Calculated properties

* AsLaMnO (space group P4/nmm), external pressure of 4 GPa: HSE theoretical bandgap 1.6 eV; vs measured: AsLaMnO (tetragonal, P4/nmm) at ambient pressure: band gap = 1.07 eV (ceramic, DC resistivity)
* AsGa₂N (space group P4̄m2): GGA-PBEsol C44 68.74 GPa
* sodium disulfide (space group Pm3̄m): PET-OMat-S (machine-learned potential) ΔE relative to P63/mmc 388.1 meV per atom
* K2TaNbO6 (space group Pm), -0.75% biaxial strain in the (001) plane: GGA-PBEsol a-axis lattice constant 3.974 angstrom, unit-cell edge length b 3.946 angstrom, unit-cell edge length c 8.066 angstrom, calculated density 5.883 g/cm³, average nearest-neighbour interatomic distance 2.093 angstrom, shortest center-to-vertex distance in the K coordination polyhedron 2.741 angstrom
* SSeW (space group P3m1): PBE0@PBE theoretical bandgap 1.9 eV; vs measured: SSeW (P3m1): optical gap = 1.89 eV (film, 1 layer, 4 K, reflectance contrast and photoluminescence)
* GaNi₅Zn₄ (space group P4/m): GGA-PBE density of states within about 0.2 eV of the Fermi energy 0.530 states/eV per atom
* N₅V₂W₃ (space group P6̄m2): GGA-PBE E_f -0.5 eV per atom
* Sn5Ge (space group Cm): GGA-PBE volume 35 Å3/atom